| crystal | space group | system | theory | remark | ionization energy [eV] | observed |
|---|---|---|---|---|---|---|
| VTiO₄ (001) surface | C2/m | t_film = 6.2 Å | r2SCAN | - | 6.20 | - |
| Ga₃NP₂ (010) surface | Imm2 | t_film = 5.5 Å | LDA | - | 5.72 | - |
| CdCaPH (112̄0) surface | P6₃mc | t_film = 8.4 Å | PBEsol | - | 4.31 | - |
| ZnHgCdTe₃ (112̄0) surface | P3m1 | t_film = 4.5 Å | LDA | - | 5.49 | - |
| HgP₂ (100) surface | Pna2₁ | t_film = 14.7 Å | PBEsol | - | 4.83 | - |
| AcFBrI | - | neutral Ac vacancy in a sheet, 36-atom cell | r2SCAN | doubtful | 6.72 | - |
| PdSnSe4 | - | neutral Se-on-Sn antisite in a sheet, 36-atom cell | r2SCAN | - | 5.97 | - |
| ilmenite-type SnCaO₃ (101̄1) surface | - | t_film = 4.5 Å | HSE06 | - | 5.50 | SnCaO3 (Pnma): ionisation energy 8.207 eV (film, 17 nm, in situ UPS) |
| Cd4S3Se | Pmn21 | (110) surface, 10.9 Å film | HSE06 | - | 6.56 | - |
| Hg₄CdSeTe₄ (010) surface | Imm2 | t_film = 4.6 Å | HISS | - | 5.76 | - |
| VK₃O₄ (100) surface | I4̄2m | t_film = 8.3 Å | HSE06 | - | 5.88 | - |
| TaGaSrO₅ (110) surface | C2/c | t_film = 10.4 Å | r2SCAN | - | 6.06 | - |
| Na₂KP (110) surface | Fm3̄m | t_film = 7.6 Å | LDA | - | 2.75 | - |
| CrSCl | P3m1 | sheet, 2L | HLE17 | doubtful | 8.07 | - |
| BaTeSe₂ (001) surface | C2/c | t_film = 14.4 Å | rVV10 | - | 4.90 | - |
| AlSiP₃ (100) surface | Pnma | t_film = 8.8 Å | SCAN | doubtful: the cells may differ in a second way, such as a distortion that only some of them made, so their differences needn't come from the stated change | 5.04 | - |
| Sn₄GeSe₅ (110) surface | I4 | t_film = 13.1 Å | HSE06 | - | 4.45 | - |
| Sn₃SeTe₂ (112̄0) surface | P3̄m1 | t_film = 4.4 Å | revTPSS | - | 4.72 | - |
| In₆PSb₅ (100) surface | C2 | t_film = 6.8 Å | LDA | - | 4.85 | - |
| AgBaI₃ (001) surface | C2/m | t_film = 20.3 Å | optB88-vdW | - | 5.48 | - |
| Cu₂BaSe₂ (112̄0) surface | P3̄m1 | t_film = 6.3 Å | MS-B86bl | - | 3.16 | - |
| AlInTe₃ (010) surface | P2₁/c | t_film = 16.2 Å | HSE12+SOC | doubtful: the cells may differ in a second way, such as a distortion that only some of them made, so their differences needn't come from the stated change | 5.95 | - |
| Hf₅SSe₈Te | Cm | sheet, 1L | vdW-DF-cx | - | 5.51 | - |
| Mg2HgZn2Te5 | Imm2 | (100) surface, 4.4 Å film | r2SCAN+rVV10 | - | 5.69 | - |